Simulation summary

Task: estimate the r2SCAN+SOC result for CGe2Si3 (P3m1, trigonal).
Answer: density of states within about 0.2 eV of the Fermi energy 0.085 states/eV per atom

Q: What does AM05 give for NTi (at the lattice parameters of ZrN)?
A: The density of states within about 0.2 eV of the Fermi energy is 0.576 states/eV per atom, the average electron speed at the Fermi level is 5.543 10⁵ m/s, the Voigt–Reuss–Hill shear modulus is 87.09 GPa, the VRH Young's modulus is 196.8 GPa, the C11 is 155.4 GPa and the C12 is 55.26 GPa.
In the lab, unstrained NTi (cubic, Fm-3m) shows a shear modulus of 192 GPa and a Young's modulus of 370 GPa.

Task: estimate the PBEsol result for Pt5SbSi (P4/mmm, tetragonal).
Answer: density of states within about 0.2 eV of the Fermi energy 0.449 states/eV per atom

Task: estimate the PBEsol result for C2HfZr (R-3m, rhombohedral) (-3.6% equibiaxial strain in (0001)).
Answer: density of states within about 0.2 eV of the Fermi energy 0.145 states/eV per atom, E(ε) − E(0) 56.61 meV per atom and mean biaxial stress (tension positive) -21.20 GPa

Task: estimate the PW91 result for Cu3Au-type Cu3Pt.
Answer: density of states within about 0.2 eV of the Fermi energy 0.446 states/eV per atom

Q: What does PBE+D3 give for Al3As4Ga (P2/m, monoclinic) (+1% equibiaxial strain in (100))?
A: The density of states within about 0.2 eV of the Fermi energy is 0.303 states/eV per atom.

Q: What does r2SCAN+rVV10 give for MnTe2Zn (R3m, rhombohedral) (at the lattice parameters of CoZnTe2)?
A: The density of states within about 0.2 eV of the Fermi energy is 0.123 states/eV per atom, the electron spin polarization in an energy window around E_F is -27.79 % and the highest spin moment of any atom is 4.260 μ_B.

Task: estimate the revPBE+D3(BJ) result for N2SnZn (Ima2, orthorhombic) (remark: doubtful).
Answer: density of states within about 0.2 eV of the Fermi energy 0.031 states/eV per atom

Q: What does GFN1-xTB (tight binding) give for C3Ge2Si4Ta (P3m1, trigonal)?
A: The density of states within about 0.2 eV of the Fermi energy is 0.415 states/eV per atom.

Q: What does PBE give for Ba2LiO6Os (Fm-3m, cubic)?
A: The density of states within about 0.2 eV of the Fermi energy is 0.485 states/eV per atom, the electron spin polarization in an energy window around E_F is 35.71 % and the highest spin moment of any atom is 0.339 μ_B.

Q: What does PW91 give for rock-salt SiC (Fm-3m)?
A: The density of states within about 0.2 eV of the Fermi energy is 0.170 states/eV per atom and the average electron speed at the Fermi level is 5.251 10⁵ m/s.

Task: estimate the LDA result for Pt2Mo-type MoNi2 (Immm, orthorhombic).
Answer: density of states within about 0.2 eV of the Fermi energy 0.702 states/eV per atom and average electron speed at the Fermi level 3.890 10⁵ m/s

Task: estimate the PBE result for FeCo2NiB2 (Cm) (-1% biaxial strain in the (001) plane).
Answer: density of states within about 0.2 eV of the Fermi energy 1.015 states/eV per atom, electron spin polarization in an energy window around E_F -51.98 %, highest spin moment of any atom 2.133 μ_B, E(ε) − E(0) 2.203 meV per atom and mean biaxial stress (tension positive) -3.709 GPa

Q: What does LDA give for Ti (Im-3m)?
A: The density of states within about 0.2 eV of the Fermi energy is 2.009 states/eV per atom and the average electron speed at the Fermi level is 3.254 10⁵ m/s.

Q: What does LDA give for VSnS2Se2 (P3m1) (+2% biaxial strain in the (0001) plane, other dimensions held)?
A: The density of states within about 0.2 eV of the Fermi energy is 0.488 states/eV per atom, the electron spin polarization in an energy window around E_F is 81.78 % and the highest spin moment of any atom is 1.462 μ_B.

Q: What does PBEsol give for BiH6Na (R-3, rhombohedral) (-1.5% equibiaxial strain in (0001)) (remark: doubtful)?
A: The density of states within about 0.2 eV of the Fermi energy is 0.077 states/eV per atom.

Task: estimate the PBEsol+D3(BJ) result for BaTe6Zr (Amm2, orthorhombic) (+3% equibiaxial strain in (001)).
Answer: density of states within about 0.2 eV of the Fermi energy 0.491 states/eV per atom

Task: estimate the rSCAN result for AlAsNiPt (Pmn21, orthorhombic).
Answer: density of states within about 0.2 eV of the Fermi energy 0.296 states/eV per atom

Task: estimate the BLYP result for B2 RuAl (Pm-3m).
Answer: density of states within about 0.2 eV of the Fermi energy 0.867 states/eV per atom, average electron speed at the Fermi level 5.152 10⁵ m/s, Voigt–Reuss–Hill shear modulus 89.74 GPa, VRH Young's modulus 230.1 GPa, C11 277.1 GPa and C12 125.5 GPa
Experiment gives RuAl (Pm-3m) a shear modulus of 106 GPa (polycrystal, experimental column of Table 8) and a Young's modulus of 267 GPa.

Q: What does PBEsol give for CNTi2 (R-3m, rhombohedral) (+2% equibiaxial strain in (0001))?
A: The density of states within about 0.2 eV of the Fermi energy is 0.325 states/eV per atom, the average electron speed at the Fermi level is 5.935 10⁵ m/s, the E(ε) − E(0) is 13.75 meV per atom and the mean biaxial stress (tension positive) is 11.38 GPa.

Task: estimate the PBEsol result for CuLi2O2 (C2/c, monoclinic).
Answer: density of states within about 0.2 eV of the Fermi energy 0.687 states/eV per atom

Q: What does PBEsol give for MgAgAs-type AuLuSn (1 GPa)?
A: The density of states within about 0.2 eV of the Fermi energy is 0.068 states/eV per atom.

Q: What does LDA (VWN) give for orthorhombic GeNi (Pnma, orthorhombic)?
A: The density of states within about 0.2 eV of the Fermi energy is 0.304 states/eV per atom.

Task: estimate the WC result for L12 Ag3Mg (Pm-3m, cubic) (ε_biax = +1.5% in the (001) plane, all other strains zero).
Answer: density of states within about 0.2 eV of the Fermi energy 0.289 states/eV per atom and average electron speed at the Fermi level 12.50 10⁵ m/s

Q: What does PBE give for Hf4PtSi3 (Pm, monoclinic)?
A: The density of states within about 0.2 eV of the Fermi energy is 0.578 states/eV per atom.

Task: estimate the PBEsol result for NSeZr2 (P4/mmm, tetragonal).
Answer: density of states within about 0.2 eV of the Fermi energy 0.607 states/eV per atom and average electron speed at the Fermi level 7.114 10⁵ m/s

Q: What does PBEsol give for SnHg2SeTe2 (P-3m1)?
A: The density of states within about 0.2 eV of the Fermi energy is 0.265 states/eV per atom.

Q: What does PBE give for N5Ti4Zr (I4/m, tetragonal) (-2.4% uniaxial strain parallel to [100])?
A: The density of states within about 0.2 eV of the Fermi energy is 0.422 states/eV per atom, the E(ε) − E(0) is 9.336 meV per atom and the uniaxial stress (tension positive) is -12.44 GPa.

Task: estimate the LDA (VWN) result for Ni2InSb (P21) (at 9 GPa).
Answer: density of states within about 0.2 eV of the Fermi energy 0.420 states/eV per atom

Task: estimate the PBE result for WVN2 (P4/mmm) (on the lattice of NbVN2).
Answer: density of states within about 0.2 eV of the Fermi energy 0.750 states/eV per atom, average electron speed at the Fermi level 4.065 10⁵ m/s, electron spin polarization in an energy window around E_F 18.16 % and highest spin moment of any atom 1.101 μ_B

Q: What does WC give for GeNi2Pt2Si3 (Pm, monoclinic) (at the lattice parameters of Ir2Pt2GeSi3)?
A: The density of states within about 0.2 eV of the Fermi energy is 0.312 states/eV per atom.

Q: What does PBEsol give for LaNbSe4 (P-4m2, tetragonal) (4.5 GPa)?
A: The density of states within about 0.2 eV of the Fermi energy is 0.353 states/eV per atom.